DFT results

ScBiO2Se (space group I4mm) was studied in HSE, where its theoretical Eg equals 1.97 eV.

Within r²SCAN, TaW2N3 (space group R32) is found to have a theoretical Eg of 0.00 eV.

Within HSE, Li3NbO4 (space group Pnma) (on the lattice of Li3VO4) is found to have a theoretical Eg of 6.95 eV.

Within HSE, LiHTa2O6 (space group R3) is found to have a theoretical Eg of 5.02 eV.

Within HSE03, Sb2RuFeO6 (space group C2/m) (at 20 GPa) is found to have a theoretical Eg of 0.00 eV.

Within RPBE, PbMgSSe (space group R3m) (at 4 gigapascals) is found to have a theoretical Eg of 1.87 eV.

Within LDA, NBT (NaBiTi2O6) (space group P4mm) is found to have a theoretical Eg of 2.27 eV. Measurements on Bi0.5Na0.5TiO3 (rhombohedral perovskite, R3c) find a band gap of 3.3 eV.

rock-salt potassium chloride was studied in HSE06@PBE, where its theoretical Eg equals 6.48 eV. Experiment gives KCl (Fm-3m) a band gap of 8.5 eV (NaCl type).

Within GGA-PBEsol, ordered CrW0.5Mo0.5N2 (space group P3m1) (biaxially strained by -3% in the (0001) plane) is found to have a theoretical Eg of 0.00 eV.

Within r²SCAN, BaPbSn2O6 (space group P4/mmm) is found to have a theoretical Eg of 1.92 eV.

Within HSEsol, InAl2NSb2 (space group I-4m2) is found to have a theoretical Eg of 0.00 eV.

Within HSEsol, yttrium orthoaluminate (YAlO3) (space group R32) is found to have a theoretical Eg of 5.70 eV.

Ti3PtSi4 (space group Pm) (+3% biaxial strain parallel to (001), zero out-of-plane strain) was studied in GGA-PBEsol, where its theoretical Eg equals 0.00 eV.

zinc-blende ZnSe (biaxially strained by -3% in the (001) plane) was studied in GW (G0W0@PBE), where its theoretical Eg equals 2.40 eV. Measurements on unstrained ZnSe (cubic, F-43m) find a band gap of 2.67 eV (300 K).

Within revPBE+D3(BJ), BiSb3S6 (space group R3m) is found to have a theoretical Eg of 0.33 eV.

antiperovskite Ca3SnO was studied in r2SCAN+rVV10 (remark: doubtful: the gap is so narrow that the bands may be crossed or inverted), where its theoretical Eg equals 0.10 eV.

GeHf2O6 (space group C2) was studied in GGA-PBEsol, where its theoretical Eg equals 3.96 eV.

ordered W0.5Mo0.5S1.5Se0.5 (space group P3m1) was studied in GGA-PBE, where its theoretical Eg equals 0.71 eV.

Within LDA, arsenopyrite (iron sulfarsenide) (biaxially strained by -4.5% in the (100) plane) (remark: doubtful) is found to have a theoretical Eg of 0.77 eV. When unstrained FeAsS (P21/c) is measured, the band gap is 0.78 eV.

GaAlO3 (space group R3c) (+2.4% biaxial strain parallel to (0001), zero out-of-plane strain) was studied in PBE0@PBE, where its theoretical Eg equals 5.83 eV. As measured, GaAlO3 (alloy, R-3c) has a band gap of 6.45 eV (film, XPS energy-loss onset).

Within HSE06@PBE, ordered Na0.5Li0.5NbO3 (space group R3) (+0.75% shear deformation between [0001] and [1-100]) is found to have a theoretical Eg of 5.11 eV.

Within HSE, ScGe2SbTe5 (space group P3m1) is found to have a theoretical Eg of 0.61 eV.

Within PBE+rVV10L, Zn3InAlO6 (space group R3m) is found to have a theoretical Eg of 1.34 eV.

Within rVV10, ordered Si0.0625Ge0.9375 (space group P3m1) is found to have a theoretical Eg of 0.00 eV.